Simulation summary

- ordered MoS0.5Se1.5 [P-3m1, trigonal], -0.75% (0001) biaxial strain: r²SCAN+D3(BJ) volume per atom 19.5 Å³ per atom
- TiCoNi2Al2 [Amm2, orthorhombic]: r²SCAN volume per atom 12.3 Å³ per atom
- portlandite (CaH2O2), +0.75% (0001) biaxial strain: PBE+D3(BJ) volume per atom 10.7 Å³ per atom; vs experimental value: unstrained CaH2O2 (P-3m1): volume 10.96 Å³/atom (diffraction)
- γ-TiAl [P4/mmm, tetragonal]: GGA-PBE volume per atom 16.2 Å³ per atom
- HfNbN2 [C2/m, monoclinic], +2.4% axial strain in the [100] direction: GGA-PBE electronic DOS in a window of about ±0.2 eV centered on the Fermi energy 0.343 states/eV per atom, strain energy per atom 7.359 meV atom⁻¹, stress along the uniaxial loading direction (positive for tension) 8.582 GPa
- GeSi7 [Amm2], -0.5% biaxial strain in the (100) plane: GFN1-xTB (tight binding) volume per atom 22.1 Å³ per atom
- Zn2HfSnN4 [Pc, monoclinic], under 4 GPa pressure: GGA-PBE volume per atom 13.5 Å³ per atom
- W3GeSi5 [Fmm2], at 4 GPa: r²SCAN volume per atom 13.5 Å³ per atom
- ordered PbHf0.5Ti0.5O3 [I4/m, tetragonal]: GGA-PBEsol unit-cell parameter a 5.638 Å, unit cell dimension c 8.076 Å, mass per unit volume 9.533 g/cm^3, avg. NN distance rNN 2.110 Å, d_min(Hf–first shell) 2.067 Å, maximum distance from Hf to its first-shell neighbors 2.069 Å
- Ti3VC2N2 [R-3m, rhombohedral]: GGA-PBE volume per atom 9.6 Å³ per atom
- Ge2TeSe [R3m], -2% biaxial strain in the (0001) plane: GGA-PBEsol strain perpendicular to the (0001) plane 2.059 %
- Hf5S8Se2 [P-3m1]: GGA-PBEsol mh* (harmonic average over directions) 0.305 m₀
- HfZrVN3 [P3m1], -0.8% biaxial strain in the (0001) plane: PET-OMat-S (machine-learned potential) volume per atom 10.9 Å³ per atom
- ordered Mg0.6Zn0.4Se [Immm, orthorhombic]: GGA-PBEsol (remark: without LO-TO splitting) highest optical phonon frequency at Γ 268 cm⁻¹
- Mg2AsCl [P3m1]: HSE06@PBE computed minimum vertical band gap 2.007 eV
- Ga4Al3As7 [Cm, monoclinic], Cm-ordered, unlike-pair fraction 48%: GGA-PBEsol (remark: doubtful: it includes the strain energy of another functional's geometry) formation enthalpy -0.36 eV atom⁻¹
- ordered Mg0.6Zn0.4O [C2/m, monoclinic], +0.8% (001) biaxial strain: rigid-ion Morse (force field) volume per atom 9.4 Å³ per atom
- ordered Mg0.2Cd0.8Se0.4Te0.6 [I-4m2, tetragonal]: GGA-PBEsol volume per atom 31.3 Å³ per atom
- HgIn2Te4 [Aem2, orthorhombic]: LDA (remark: doubtful: it includes the strain energy of another functional's geometry) formation enthalpy -0.23 eV atom⁻¹
- fluorite TiO2 [Fm-3m, cubic]: Buckingham (force field) volume per atom 9.3 Å³ per atom; vs experimental value: TiO2 (P42/mnm): volume 10.40 Å³/atom (diffraction)
- ordered Hg0.5Mg0.5Se [P3m1, trigonal]: PBE+D3 computed bandgap 0.63 eV
- α-GeTe, under 3 GPa pressure: GGA-PBEsol (remark: without LO-TO splitting) highest optical phonon frequency at Γ 109 cm⁻¹; vs experimental value: GeTe (rhombohedral, R3m) at ambient pressure: highest zone-centre phonon 140 cm⁻¹ (A1 mode, Raman)
- Cu6SnSi [Pmm2]: GGA-PBE electronic DOS in a window of about ±0.2 eV centered on the Fermi energy 0.243 states/eV per atom
- Li2BiSbO6 [P4/m, tetragonal], under 6 GPa pressure: GGA-PBE volume per atom 11.9 Å³ per atom